Calculated properties

At the PET-MAD-S 1.6 (machine-learned potential) level, the neutral point defect Si<sub>C</sub> (next to 1 Ge and 3 Si) in GeSiC (No. 156) (24-atom host supercell, chemical potentials taken from the elemental phases) shows an energy of formation of 1.00 eV.
At the MACE-MPA-0 (machine-learned potential) level, a Sn<sub>2</sub>Pb<sub>3</sub>SSe<sub>4</sub>(11-20) slab (No. 160) (thickness t = 6.4 Å) shows a surface energy of 0.34 J m⁻².
At the MACE-MPA-0 (machine-learned potential) level, Mn<sub>2</sub>CaSe<sub>4</sub> (No. 227) (remark: not the ground state) shows a Poisson's ratio ν<sub>H</sub> in the Hill approximation of 0.450.
At the PBE+D3(BJ) level, the point defect C<sub>N</sub> (site 2 of 6) in ordered Al<sub>0.5</sub>In<sub>0.5</sub>N (No. 156) (1 out of 24) shows a lattice constant a of 3.050 Å, a lattice constant c of 16.02 Å, a mean dopant-site bond length (CN = 6) of 2.222 Å and a ΔV<sub>atom</sub>/V<sub>atom</sub> of 0.501 %.
According to PBE+D3(BJ), the (100) surface of AuAl (P21/m) (12.8 Å film) (remark: doubtful: it includes the strain energy of another functional's geometry) has a surface energy of 1.68 J m⁻².
According to revTPSS, the neutral point defect Va<sub>Ca</sub> in CaCdO<sub>2</sub> (No. 115) (32 atoms/cell) has a net spin magnetization integrated over the cell of 2 Bohr magnetons and a maximum site-projected spin moment of 0.299 Bohr magnetons.
According to PBE+D3(BJ), a two-dimensional (2D) nanosheet of VBiC<sub>2</sub> (No. 156) (2L) (remark: doubtful) has a cleavage energy of 0.60 J m⁻².
According to BLYP, ordered Ga<sub>0.5</sub>Al<sub>0.5</sub> (No. 65) (remark: doubtful: it includes the strain energy of another functional's geometry) has a formation energy of 0.13 eV/atom.
According to optB86b-vdW, a SnGeSi(11-20) slab (No. 156) (4.2 Å thick hydrogen-passivated film) has a conduction band minimum below the vacuum level of 3.19 eV.
At the DFT (r2SCAN) level, the point defect S<sub>N</sub> (site 2 of 5) in ordered Ta<sub>0.6</sub>Nb<sub>0.4</sub>N (No. 38) (S doping level: 10%) shows a lattice constant a of 2.917 Å, a lattice constant b of 2.979 Å, a lattice constant c of 25.99 Å, a mean dopant-site bond length (CN = 6) of 2.346 Å and a ΔV<sub>atom</sub>/V<sub>atom</sub> of 4.458 %.
According to DFT-PBE, a WAs<sub>2</sub>(100) slab (No. 12) (thickness t = 16.0 Å) has a work function Φ of 4.61 eV.
At the DFT-PBE level, the (001) surface of Fe2TeO6 (P42/mnm) (9.0 Å film) (remark: not the ground state) shows an average nearest-neighbor distance of 1.885 Å, an extent of the slab's atomic coordinates along the surface normal of 7.389 Å and a closest atom–atom distance of 1.837 Å.
At the PBEsol+D3(BJ)+U level, the point defect Sb<sub>Zn</sub> in ordered Mg<sub>0.25</sub>Zn<sub>0.75</sub>O (No. 221) (1 out of 12) shows a calculated widest band gap in the vicinity of the Fermi level of 0.740 eV and a calculated occupied-unoccupied gap of 0.000 eV. As measured, Mg0.25Zn0.75O (alloy, P63mc) has a band gap of 3.83 eV (film, optical absorption).
At the DFT-PBE level, GaAs shows a formation energy of -0.35 eV/atom. Measurements on it find a formation enthalpy of -17.7 kcal/mol, or -0.384 eV/atom (298 K).
According to DFT (LDA), a tetragonal ZrOS(100) slab (thickness t = 7.2 Å) has a VBM depth below vacuum of 6.19 eV.
According to DFT-PBEsol, a sheet of MoSSe (remark: doubtful) has a conduction band minimum below the vacuum level of 4.37 eV.